Computed values

r2SCAN run on MgO (magnesium oxide) (remark: without LO-TO splitting) finished: highest zone-center phonon = 399 cm⁻¹; vs observed: highest zone-centre phonon = 396.5 cm⁻¹ (rocksalt, single crystal, 295 K, infrared reflectance)
PBEsol run on Ru₂PtPd in P4/mmm, no. 123 finished: volume = 14 Å³ per atom
PBEsol run on Gd₃GaO in Pm3̄m, no. 221 (remark: not the ground state) finished: lattice constant a = 4.698 Å, density = 8.927 g/cm³, mean distance to the nearest neighbour = 2.544 Å, mean distance from O to its 6 nearest neighbours = 2.349 Å
rVV10 run on NbPt₂SSe₅ in P3m1, no. 156 finished: volume = 22 Å³ per atom
r2SCAN run on ZnZr₂Ti in P4/mmm, no. 123 finished: volume = 20 Å³ per atom
HSE12 run on LaYGaZn in F4̄3m, no. 216 finished: elastic constant C44 = 53.54 GPa, Poisson's ratio (Hill average) = 0.224, longitudinal speed of sound in a polycrystal = 4.331 km/s, transverse speed of sound in a polycrystal = 2.583 km/s, elastic Debye temperature = 291.2 K
BLYP run on ordered Sr₀.₅Ca₀.₅Br in R3̄m, no. 166, under uniaxial strain of +1.5% in the [11̄00] direction finished: density of states within about 0.2 eV of the Fermi level = 0.514 states/eV per atom, mean Fermi velocity = 3.291 10⁵ m/s, energy relative to the unstrained cell = 0.382 meV/atom, uniaxial stress, positive in tension = 0.219 GPa
PBEsol run on Pt₅AlSi in P4/mmm, no. 123 finished: density of states within about 0.2 eV of the Fermi level = 0.462 states/eV per atom, shear modulus (Hill average) = 97.14 GPa, Young's modulus (Hill average) = 257.0 GPa, elastic constant C11 = 341.5 GPa, elastic constant C12 = 216.7 GPa, elastic constant C13 = 176.3 GPa
PBEsol run on Al₄P₂AsSb in R3m, no. 160 finished: bulk modulus = 72 GPa
r2SCAN run on FeSeS in Pmn2₁, no. 31, +1.5% shear deformation between [010] and [001] finished: mean distance to the nearest neighbour = 2.269 Å, shortest distance from S to its first shell of neighbours = 2.218 Å, longest distance from S to its first shell of neighbours = 2.396 Å
PBEsol+SOC run on In3Ir2Ag in P4/mmm finished: density of states within about 0.2 eV of the Fermi level = 0.392 states/eV per atom
RPA@r2SCAN run on Ir2Ru in Immm finished: formation energy = 0.0 eV per atom
vdW-DF3-opt2 run on Rb₂NaAuO in P4/mmm, no. 123 (remark: doubtful) finished: lowest optical phonon at the zone centre (negative if imaginary) = -33.78 cm⁻¹
PET-OMAD-S (machine-learned potential) run on AuSn₂Sb in R3̄m, no. 166, (0001) plane strained biaxially by +1% finished: lowest optical phonon at the zone centre (negative if imaginary) = 68.22 cm⁻¹
r2SCAN run on Ba2LaNbO6 in R-3, +1.6% biaxial strain in the (0001) plane, other dimensions held finished: calculated smallest direct gap = 3.638 eV
v2-sregTM run on Sr2RuCdO6 in C2/m finished: magnetic moment = 0.2 μB per atom